Computed values

CrTiLiNaSe4 (P2/m), 1 + 1 superlattice by HSE06 => largest spin moment on one atom 3.174 μB
Hf3Zr3N2 (R-3), 2 + 2 superlattice by PBEsol => density of states within about 0.4 eV of the Fermi level 0.726 states/eV per atom
Ga2InAs2Sb (Imm2) by PBEsol => volume 26.3 Å³/atom
Ru3WTi2Ta2 (P4mm), 2 + 2 superlattice by PET-MAD-S 1.6 (machine-learned potential) => shear modulus (Hill average) 87.38 GPa, Young's modulus (Hill average) 224.5 GPa, highest zone-centre vibration of the computed cell 318.4 cm⁻¹, Poisson's ratio (Hill average) 0.285, longitudinal speed of sound in a polycrystal 4.805 km/s, transverse speed of sound in a polycrystal 2.637 km/s
NiO2, sheet by HISS => calculated smallest direct gap 3.891 eV
Ir2VTa (P4/mmm), 3 + 3 superlattice by r2SCAN => energy of formation -0.59 eV/atom
GaCo2Ge (Fm-3m) by PBEsol => net moment 0.29 μB/atom
ordered Ba0.75Sr0.25CaSn0.5Si0.5 (P1), 2 + 2 superlattice by r2SCAN => energy of formation -0.67 eV/atom
TiTa (Pm-3m), 1 + 1 superlattice by LDA => volume 16.3 Å³/atom
PtNiTi6 (Pm-3), 1 + 1 superlattice by TPSS (remark: doubtful: it includes the strain energy of another functional's geometry) => energy of formation -0.40 eV/atom
Ni3Sr (R-3m) by r2SCAN => density of states within about 0.4 eV of the Fermi level 1.093 states/eV per atom
Ga2AlIr2YLa (Cm), 1 + 1 superlattice by PBEsol => density of states within about 0.4 eV of the Fermi level 0.524 states/eV per atom, highest zone-centre vibration of the computed cell 316.8 cm⁻¹
AlMnB (C2/m) by AM05 => density of states within about 0.4 eV of the Fermi level 0.354 states/eV per atom
AuCsCl4 (C2/c) by r2SCAN => volume 32.5 Å³/atom
MgHgCd2Se4 (I-4), 1 + 1 superlattice by HSE06 => mean electron mass 0.12 m_e
InPdNiCoSb (Pmm2), 1 + 1 superlattice by PBEsol+DMFT => largest lasting moment of a d shell in the paramagnet 0.307 μB, largest instantaneous moment of a d shell 1.380 μB, mass enhancement of the quasiparticles 1.436
VSe2H, 2D form, two layers, turned 180°, Se over Se by HSE06+D3 => calculated band gap 2.01 eV
InSe (Pnnm) by PBEsol+D3(BJ) => hole mass (harmonic mean over directions) 0.431 m_e; vs lab value: InSe (gamma-rhombohedral, R3m): hole mass 0.17 m_e (along c, quoted measured value from earlier work)
PdNiCo2Hf4 (Pmm2), 1 + 1 superlattice by HSE06 (remark: doubtful: it includes the strain energy of another functional's geometry) => energy of formation -0.38 eV/atom
ScSF (P4/nmm) by r2SCAN => energy of formation -3.03 eV/atom
ordered Sc2Zr0.5Ti0.5O (P-6m2), 1 + 1 superlattice by LDA (remark: doubtful: it includes the strain energy of another functional's geometry) => energy of formation -1.70 eV/atom
SnAuCu (I4/mmm) by HSE03+SOC => density of states within about 0.4 eV of the Fermi level 0.267 states/eV per atom
rock salt ZnSe by r2SCAN => lattice constant a 5.317 Å, density 6.380 g/cm³, mean distance to the nearest neighbour 2.658 Å, mean distance from Se to its 6 nearest neighbours 2.658 Å; vs lab value: ZnSe (F-43m): density 5.27 g/cm³ (Irtran 4)
CrFeIr2 (Pmm2), 1 + 1 superlattice by PBEsol => density 16.54 g/cm³, mean distance to the nearest neighbour 2.529 Å, lattice constant a 2.644 Å, lattice constant b 4.127 Å, lattice constant c 4.530 Å, mean distance from Cr to its 12 nearest neighbours 2.591 Å